Computed values

Within r²SCAN+D3(BJ), Pt4S3Se3Te2 [P1] is found to have a lattice constant a of 3.737 Å, a lattice constant b of 6.466 Å and a lattice constant c of 11.04 Å.
La2Zr2O7 pyrochlore was studied in hybrid DFT (HSE06), where its lattice constant a equals 10.78 Å. When it is measured, a = 10.819 Å (powder XRD).